| Compound | Symmetry | Case | Theory | Remark | Result | experiment |
|---|---|---|---|---|---|---|
| C | - | sheet, +1.5% uniaxial strain along a shortest lattice vector | GFN1-xTB (tight binding) | - | energy relative to the unstrained cell 6.196 meV/atom; uniaxial stress, positive in tension 5.018 N/m | - |
| Sr₂HfRuO₆ | C2/m | - | GGA-PBE | doubtful: it includes the strain energy of another functional's geometry | formation energy -2.6 eV per atom | - |
| ordered Mg₀.₇₅Cd₀.₂₅O | Pm3̄m | constrained to the Mg₃ZnO₄ lattice | GGA-PBE | without LO-TO splitting | highest zone-center phonon 670 cm⁻¹ | - |
| InGaN2 | P-4m2 | - | HSE06@PBE | - | theoretical band gap 1.3 eV | In0.5Ga0.5N (alloy, wurtzite, P63mc): band gap = 1.75 eV (film, 295 K, optical absorption) |
| MnP-type NiSi | Pnma | - | GGA-PBE | - | longest distance from Ni to its first shell of neighbours 2.710 Å | - |
| In₂GaAs₂Sb | P3m1 | - | GGA-PBE | - | theoretical band gap 0.0 eV | - |
| RuCoNi₂Al₄ | R3̄m | - | DFT-LDA | - | density of states within about 0.2 eV of the Fermi level 0.672 states/eV per atom; largest spin moment on one atom 0.001 μB | - |
| PdNiGe2 | Pmn21 | +1.2% biaxial strain in the (001) plane | GGA-PBE | - | longest distance from Pd to its first shell of neighbours 2.988 Å; strain normal to the (001) plane -1.364 % | - |
| ordered Ge₀.₁Si₀.₉ | R3m | under biaxial strain of -2.25% in the (0001) plane, other dimensions fixed | GGA-PBE | - | energy relative to the unstrained cell 15.18 meV/atom; mean in-plane stress, positive in tension -5.471 GPa | - |
| DyLaRu6C4 | P6/mmm | +2.4% biaxial strain in the (11-20) plane | PET-OMat-S (machine-learned potential) | - | energy relative to the unstrained cell 21.69 meV/atom; mean in-plane stress, positive in tension 10.76 GPa | - |
| Sr₂RuTaO₆ | P4/mmm | uniaxial [110] strain of +2.25% | DFT-LDA | - | density of states within about 0.2 eV of the Fermi level 0.357 states/eV per atom; spin polarisation near the Fermi level -13.77 %; largest spin moment on one atom 0.601 μB | - |
| K₄InTaCl₁₂ | R3̄m | under biaxial strain of +3% in the (0001) plane, other dimensions fixed | HSE06@PBE | - | theoretical band gap 3.5 eV | - |
| stishovite (SiO₂) | - | pressurized to 8 GPa | PBE+D3 | - | theoretical smallest direct gap 5.825 eV | SiO2 (P42/mnm) at ambient pressure: optical gap = 8.75 eV (single crystal, 290 K, optical absorption threshold) |
| MgScAlO₄ | R3m | - | rigid-ion Morse (force field) | - | lowest optical phonon at the zone centre (negative if imaginary) 149.4 cm⁻¹ | - |
| HfZrTi2O8 | Pmm2 | - | r²SCAN+D3(BJ) | doubtful: it includes the strain energy of another functional's geometry | formation energy -3.5 eV per atom | - |
| W2IrPt | Pmm2 | - | GGA-PBEsol | doubtful: it includes the strain energy of another functional's geometry | formation energy -0.3 eV per atom | - |
| NaBiS₂ | I4₁/amd | uniaxial [100] strain of +1.2% | DFT-LDA | - | lattice constant c 11.42 Å; density 5.484 g/cm³; mean distance to the nearest neighbour 2.779 Å; shortest distance from S to its first shell of neighbours 2.774 Å; longest distance from S to its first shell of neighbours 2.934 Å; mean transverse strain -0.174 % | - |
| alpha-GeTe | R3m | +1% biaxial strain parallel to (0001) | GGA-PBE | - | volume 29 Å³ per atom | unstrained GeTe (Fm-3m): volume = 26.81 Å³/atom (diffraction) |
| Co₂ZrSi₂ | I4/mmm | -1.5% biaxial strain parallel to (001) | GGA-PBEsol | - | volume 13 Å³ per atom | - |
| ordered Ge₀.₇₅Si₀.₂₅ | C2/m | -1% biaxial strain parallel to (001) | GFN1-xTB (tight binding) | - | energy relative to the unstrained cell 1.868 meV/atom; mean in-plane stress, positive in tension -1.292 GPa | - |
| iridarsenite (IrAs2) | P21/c | - | HSE06@PBE | - | theoretical band gap 1.5 eV | optical gap = 1.0 eV (arsenopyrite type, powder, 298 K, approximate value, diffuse reflectance) |
| ordered Ge₀.₂₅Si₀.₇₅O₂ | Immm | +4.5% [010]/[001] shear strain | AM05 | - | electron effective mass 0.40 electron masses | - |
| SnGeSb₄Te₈ | - | sheet | DFT-LDA | - | hole mass (harmonic mean over directions) 0.334 m_e | - |
| GaAlNP | P3m1 | - | DFT-LDA | - | volume 15 Å³ per atom | - |
| Li₂TiWO₆ | R3 | uniaxial [0001] strain of +2.4% | mBJ | - | theoretical band gap 3.7 eV | - |
| GaAlSe₃ | R3̄ | - | GGA-PBEsol | - | density 5.316 g/cm³; mean distance to the nearest neighbour 2.515 Å; lattice constant a 6.440 Å; lattice constant c 17.41 Å; mean distance from the Se site to its 4 nearest neighbours 2.579 Å | - |
| SnSi₅C₆ | P3m1 | +0.75% biaxial strain parallel to (0001) | GGA-PBE | - | volume 12 Å³ per atom | - |
| Y₂OTe₂ | P6̄m2 | uniaxial [0001] strain of +2% | GGA-PBE | - | energy relative to the unstrained cell 5.272 meV/atom; uniaxial stress, positive in tension 2.937 GPa | - |
| InAlO₃ | P6₃/mmc | -0.75% biaxial strain parallel to (0001) | GGA-PBE | - | theoretical smallest direct gap 2.779 eV | - |
| bayerite H₃AlO₃ | P2₁/c | -1% biaxial strain parallel to (100) | PBE+D3 | - | electron effective mass 0.43 electron masses | - |
| InSe | Pnnm | Pnnm before geometry optimization | GGA-PBEsol | - | lattice constant a 4.421 Å; lattice constant b 11.09 Å; lattice constant c 4.131 Å; density 6.354 g/cm³; mean distance to the nearest neighbour 2.646 Å; shortest distance from In to another atom 2.646 Å | InSe (phase not stated): density = 5.55 g/cm³ |
| Hf₃Ta₂NbC₆ | C2/m | +2% biaxial strain parallel to (001) | GGA-PBE | - | volume 12 Å³ per atom | - |